Calculated properties

When GaIn₃P₂Sb₂ in Cm is calculated with HSE06, the theoretical lowest direct bandgap is 0.289 eV.

We ran WC on MgCdTe2 in Amm2 and found that its theoretical lowest direct bandgap is 1.337 eV.

We ran ωB97X on BiSbSe₃ in C2/m and found that its theoretical lowest direct bandgap is 5.053 eV.

When Cd₅OTe₄ in I-4m2 is calculated with r2SCAN0, the theoretical lowest direct bandgap is 2.134 eV.

When InNa₃Cl₆ in R-3 is calculated with DD-RSH-CAM, the theoretical lowest direct bandgap is 7.230 eV.

When Ge2SiN4 in I-42d (+2% uniaxial strain along [001]) is calculated with GW (G₀W₀@r2SCAN), the theoretical lowest direct bandgap is 4.649 eV and the median optical transition energy E_med is 10.90 eV.

We ran HISS on C₇H₃IN₄ in P2₁ (at 4.5 GPa) and found that its theoretical lowest direct bandgap is 3.467 eV and its directionally averaged hole effective mass (harmonic mean) is 1.157 m_e.

We ran TASK on Al₃Ga₄Sb₂As₅ in Imm2 and found that its theoretical lowest direct bandgap is 1.273 eV.

When HBr phase III (+2.4% biaxial strain in the (001) plane, other dimensions held) is calculated with HSE06@PBE, the theoretical lowest direct bandgap is 5.915 eV.

We ran CAM-B3LYP on BiRbCs₂F₆ in Fm-3m and found that its theoretical lowest direct bandgap is 9.240 eV.

When Rb₂Cs₂TeSe in Imma is calculated with r2SCANh, the theoretical lowest direct bandgap is 2.787 eV.

When C₁₀H₄F₃NO₂S in P2₁/c is calculated with r2SCAN+D3(BJ), the theoretical lowest direct bandgap is 3.062 eV.

When CaGe4O9 in C2 (+1% biaxial strain in the (010) plane, other dimensions held) is calculated with r²SCAN, the theoretical lowest direct bandgap is 3.770 eV.

We ran r2SCAN+D4 on BSe in P-3m1 and found that its theoretical lowest direct bandgap is 3.325 eV.

We ran vdW-DF-cx on C₈H₁₂S₄ in P-1 and found that its theoretical lowest direct bandgap is 1.283 eV.

We ran HSE06 on Cd₂Mg₂SSe₂Te in Amm2 and found that its theoretical lowest direct bandgap is 1.960 eV and its directionally averaged hole effective mass (harmonic mean) is 0.408 m_e.

We ran HSE12s+SOC on C₄H₄GaI₃N₂ in P-1 (+1.6% biaxial strain in the (001) plane, other dimensions held) and found that its theoretical lowest direct bandgap is 3.220 eV.

When C6H11NSe5 in P1 (at 4 GPa) is calculated with TPSSh, the theoretical lowest direct bandgap is 1.983 eV.

We ran N12 on C₈H₈N₁₈O₈ in P-1 (-1% biaxial strain in the (001) plane) and found that its theoretical lowest direct bandgap is 1.702 eV.

When SnMn₂Se₄ in I-42m (on the lattice of Mn2GeSe4) is calculated with PBEsol, the theoretical lowest direct bandgap is 0.658 eV.

We ran HSE06 on Pb₂SeS in P-4m2 and found that its theoretical lowest direct bandgap is 1.475 eV. Experiment gives PbS0.5Se0.5 (alloy, Fm-3m) a band gap of 0.33 eV (300 K).

We ran HSE06 on GeSi₃ in P3m1 and found that its theoretical lowest direct bandgap is 1.413 eV.

When CsTlCu2I4 in I222 is calculated with SCAN, the theoretical lowest direct bandgap is 2.815 eV.

We ran r²SCAN on Pb₃P₂Se₆ in P-3 and found that its theoretical lowest direct bandgap is 1.546 eV.